Computed values

elpasolite caesium lithium yttrium chloride in Fm-3m, No. 225 / r²SCAN+rVV10 / theoretical band gap: 5.42 eV; vs experimental value: band gap = 7.5 eV (estimate from optical spectroscopy)
Ac2CoTiO6 in Fm-3m, No. 225 / r²SCAN+U / maximum local magnetic moment: 2.58 μ_B / μ_0M: 0.00 T / energy advantage of parallel spin alignment over the best alternative arrangement: -7 meV per magnetic atom